First-principles data

Crystal & Symmetry & System & Theory & Remark & V/N [Å³ per atom] & experiment \\
\hline
Al3Ta4 & I4/mmm & - & PET-OMAD-S (machine-learned potential) & - & 17.0 & - \\
Pd2ZrMg & Fm-3m & - & LDA & - & 16.5 & - \\
InCs2F5 & P4/mmm & - & GGA-PBEsol & - & 23.1 & - \\
Cd2Zn2HgSTe4 & P1 & ordering with P1 symmetry, 56% of pairs unlike & PET-OMat-S (machine-learned potential) & - & 31.3 & - \\
Pt2CoW & P4/mmm & - & EAM (force field) & not the ground state & 14.6 & - \\
Y2Co5P2 & P4/mmm & - & GGA-PBEsol & - & 13.5 & - \\
Al5NiAgBa & C2/c & - & GGA-PBEsol & - & 19.1 & - \\
tin disulfide (SnS2) & R-3m & - & rev-vdW-DF2 & - & 23.0 & - \\
Hg2ZnPb3Te6 & Cmmm & - & MACE-MPA-0 (machine-learned potential) & - & 32.0 & - \\
alpha-VSr2O4 & - & +1.5% biaxial strain parallel to (001) & GGA-PBEsol & - & 13.1 & unstrained VSr2O4 (I4/mmm): volume 13.22 Å³/atom (diffraction) \\
Ag2ClI & P3m1 & uniaxial strain ε = +0.5% along [11-20] & r²SCAN & - & 31.0 & - \\
ZrTi2Pt2NiGe3 & Imm2 & - & PET-OMat-S+D3(BJ) (machine-learned potential) & - & 17.1 & - \\